Calculated properties

| formula | symmetry | case | functional | net magnetization [μB/atom] | observed |
|---|---|---|---|---|---|
| MgV5O12 | C2 | +2% uniaxial strain along [100] | r2SCAN+rVV10 | 0.2 | - |
| CaMnO₂ | Pmmn | at 2 GPa | HSE06 | 1.2 | - |
| Ti₂Ag₂CoCuAl₂ | P-4m2 | - | PBEsol+SOC | 0.0 | - |
| Ru4Co2PtNi | Amm2 | - | N12 | 0.4 | - |
| MnFeZrGe₂ | I-4m2 | +1% biaxial strain in the (110) plane | r²SCAN | 1.0 | - |
| CrMnPt6 | P4/mmm | +2% biaxial strain in the (110) plane | r2SCAN-L | 0.9 | - |
| manganese(III) oxide | R-3 | - | SCAN+rVV10 | 1.6 | - |
| USbTe | I4/mmm | - | PBEsol+SOC | 0.7 | USbTe (P4/nmm): saturation moment per atom = 0.6433 μB (2 K, vibrating-sample magnetometry) |
| manganese tetraboride | Pnnm | +2.25% uniaxial strain along [100], other dimensions held | r²SCAN | 0.1 | - |
| Zr₄FeCu₃ | P4/mmm | - | PBEsol | 0.1 | - |
| Mn₂FeNi₆ | C2/m | - | PBEsol | 1.2 | - |
| Fe7Pd | Pmmm | - | vdW-DF-C09 | 2.2 | - |
| dicobalt silicide | P-62m | - | r²SCAN | 0.7 | - |
| RbLiRhF₆ | P312 | - | TASK | 0.1 | - |
| Mn₃Ni₅ | Cmmm | -2% uniaxial strain along [010] | SOGGA | 1.6 | - |
| MnPSe₄ | C2/m | - | PBEsol+SOC | 0.4 | - |